Computed values

Calculations on the (110) surface of Y2NiZn [P4/mmm] (12.1 Å film) with GGA-PBEsol yield a calculated bandgap of 0.00 eV.

With r2SCAN+SOC, we obtain for a (110) slab of InRu₄Hf₅ [P4/mmm, no. 123] (4.5 Å thick film) a calculated bandgap of 0.00 eV.

Calculations on a sheet of PtSnSe₄ [C2/m, no. 12] (3L) with rev-vdW-DF2 yield a calculated bandgap of 0.37 eV.

When TlAgS2 (phase not stated) is measured, the band gap is 1.1 eV. With HSE, we obtain for chalcopyrite TlAgS₂ a calculated bandgap of 0.56 eV.

Calculations on a (110) slab of Ga₃Ni₂Mn [P4/mmm, no. 123] (5.8 Å thick film) with HSE yield a calculated bandgap of 0.00 eV.

With HSE, we obtain for a (010) slab of PtCoLa₂Ge₄ [Amm2, no. 38] (8.6 Å thick film) a calculated bandgap of 0.00 eV.

In the lab, PdSe2 (layered pentagonal, Pbca) shows a band gap of 0.5 eV (optical transmission and reflection). With r2SCAN+SOC, we obtain for PdSe2 [Pa-3] a calculated bandgap of 0.00 eV.

Calculations on ZnTiSc₂N [P4/mmm, no. 123] with PBEsol+DMFT yield a calculated bandgap of 0.00 eV.

Calculations on a (11-20) film of In₃Te₂ (approx. thickness 9 Å, Ga instead of the outermost In) with GGA-PBEsol yield a calculated bandgap of 0.00 eV.

Calculations on a (010) slab of BiY₂SbO₈ [Cmmm, no. 65] (3.6 Å thick film) with DFT-LDA yield a calculated bandgap of 0.64 eV.

Calculations on a (100) slab of ScY₂Ge₂ [P4/mbm, no. 127] (3.6 Å thick film) with HSE yield a calculated bandgap of 0.00 eV.

With r2SCAN+D3(BJ), we obtain for the (010) surface of ScZr5N6 [C2/m] (9.6 Å film) a calculated bandgap of 0.00 eV.

With HSE06+D3(BJ), we obtain for a sheet of ZrCl [P-3m1] (1 layer) a calculated bandgap of 0.00 eV.

With r²SCAN, we obtain for the (100) surface of Ag8In2Sn [C2/m] (14.3 Å film) a calculated bandgap of 0.00 eV.

Calculations on a (001) film of Sr2SbBr (about 10 Å thick ({100} on the underlying cubic axes), with P for the outermost Sb) with GW (G0W0@r2SCAN) yield a calculated bandgap of 2.53 eV.

With HSE, we obtain for NbCr2Mn3Ru6 [C2/m] a calculated bandgap of 0.00 eV.